DFT results

| Compound | Space group | System | Theory | Remark | Result | measured |
|---|---|---|---|---|---|---|
| GaTi2Sb3 | P-4m2, no. 115 | - | DFT-HSE06 | - | density of states within about 0.2 eV of the Fermi level 0.354 states/eV per atom | - |
| Mg3CdS4 | P-43m | - | DFT-r2SCAN | - | volume 23.2 Å³ per atom | - |
| ordered Cd0.4Hg0.6Se | R3m, no. 160 | - | Stillinger-Weber (force field) | without LO-TO splitting | highest zone-center phonon 249 cm⁻¹ | - |
| MgHg3Te4 | P-43m | - | DFT-r2SCAN | - | mean lattice thermal conductivity at 300 K 0.841 W/(m K) | - |
| Nb3BeTa2 | R-3m, no. 166 | - | MN12-SX | - | theoretical band gap 0.00 eV | - |
| LuLaS3 | Cmcm, no. 63 | - | DFT-HSE06 | - | theoretical band gap 1.54 eV | - |
| AlSc5N6 | Cmmm, no. 65 | - | DD-RSH-CAM | - | theoretical band gap 1.37 eV | - |
| ScBiF6 | R-3, no. 148 | - | DFT-HSE06 | - | volume 19.7 Å³ per atom | - |
| ZnHg2MgTe4 | P-4m2, no. 115 | - | HISS+SOC | - | theoretical band gap 1.21 eV | - |
| NiMgZn5 | P4/mmm | - | DFT-r2SCAN | - | density of states within about 0.2 eV of the Fermi level 0.345 states/eV per atom | - |
| RuWHfC | P-6m2, no. 187 | - | DFT-HSE06 | - | formation energy -0.29 eV per atom | - |
| 1T-HfS2 | P-3m1 | - | r2SCAN+D3(BJ) | - | mean lattice thermal conductivity at 300 K 13.66 W/(m K); lattice thermal conductivity across the c axis at 300 K 19.07 W/(m K); lattice thermal conductivity along the c axis at 300 K 2.824 W/(m K); mean lattice thermal conductivity at 300 K with a single isotope of each element 13.76 W/(m K) | - |
| AlPd5Ge | P4/mmm, no. 123 | - | optB88-vdW | - | density of states within about 0.2 eV of the Fermi level 0.323 states/eV per atom | - |
| ZnAgSc2 | Cmcm, no. 63 | - | DFT-PBEsol | - | density of states within about 0.2 eV of the Fermi level 0.815 states/eV per atom; shear modulus (Hill average) 32.40 GPa; Young's modulus (Hill average) 86.42 GPa; Poisson's ratio (Hill average) 0.334; longitudinal speed of sound in a polycrystal 4.712 km/s; transverse speed of sound in a polycrystal 2.355 km/s | - |
| Al4Ir5Ge | P4/mmm, no. 123 | uniaxial strain ∥ [110]: -1% | HISS | - | volume 13.3 Å³ per atom | - |
| ZrSnO4 | I41md | - | DFT-PBEsol | - | shear modulus (Hill average) 88.29 GPa; Young's modulus (Hill average) 230.8 GPa; highest zone-centre vibration of the computed cell 755.2 cm⁻¹; energy of mixing from SnO2 and ZrO2 in the P42/mnm structure 36.59 meV/atom; Poisson's ratio (Hill average) 0.307; longitudinal speed of sound in a polycrystal 7.235 km/s | - |
| Zn5MgSe4Te2 | P3m1, no. 156 | - | PET-OMat-S (machine-learned potential) | without LO-TO splitting | highest zone-center phonon 278 cm⁻¹ | - |
| AuK5Br4 | C2/m, no. 12 | - | evGW@r2SCAN | - | theoretical band gap 6.35 eV | - |
| SnGeSi2O8 | Cmmm | - | PET-OMAD-S (machine-learned potential) | without LO-TO splitting | highest zone-center phonon 856 cm⁻¹ | - |
| TlLa3C | Pm-3m, no. 221 | - | rev-vdW-DF2 | - | density of states within about 0.2 eV of the Fermi level 0.658 states/eV per atom | - |
| barium metaplumbate (BaPbO3) | R-3, no. 148 | - | MACE-MPA-0 (machine-learned potential) | - | formation energy -1.81 eV per atom | - |
| W2IrNi | Pmm2 | - | DFT-HSE06 | - | lowest optical phonon at the zone centre (negative if imaginary) 83.47 cm⁻¹ | - |
| Al3Cu | Pm-3m, no. 221 | in the TiAl3 lattice | DFT-PBEsol | - | electron-phonon coupling constant λ 0.562; electrons' mean free path at 300 K 10.24 nm | - |
| Cs2Sb2SeTe3 | P1, no. 1 | - | DFT-r2SCAN | - | lowest optical phonon at the zone centre (negative if imaginary) 21.18 cm⁻¹; mean electronic relative permittivity 5.905; long-wavelength refractive index (mean over directions) 2.430 | - |
| strontium peroxide (SrO2) | Cmcm, no. 63 | uniaxial strain ∥ [100]: -3% | DFT-PBEsol | - | lowest optical phonon at the zone centre (negative if imaginary) 95.24 cm⁻¹; mean electronic relative permittivity 2.876; long-wavelength refractive index (mean over directions) 1.696 | - |
| Fe4Al3 | I4/mmm | +3% uniaxial strain along [001] | DFT-r2SCAN | - | mean transverse strain -1.000 % | - |
| In2CS | I-42d | - | DFT-r2SCAN | without LO-TO splitting | highest zone-center phonon 622 cm⁻¹ | - |
| Pb3ZnSeTe3 | Amm2 | - | DFT-PBEsol | - | bulk modulus 33 GPa | - |
| Pb2BaF6 | Immm, no. 71 | - | DFT (LDA) | doubtful: it includes the strain energy of another functional's geometry | formation energy -3.06 eV per atom | - |
| PNO | Cc, no. 9 | - | revTPSS | - | theoretical band gap 5.39 eV | - |
| beta-lutetium pyrosilicate | - | -1.5% biaxial strain parallel to (100) | DFT-PBEsol | - | volume 12.3 Å³ per atom | unstrained Lu2Si2O7 (C2/m): volume 12.51 Å³/atom (293 K, diffraction) |
| ordered CdS0.2Te0.8 | R3m, no. 160 | - | DFT-PBEsol | without LO-TO splitting | highest zone-center phonon 265 cm⁻¹ | - |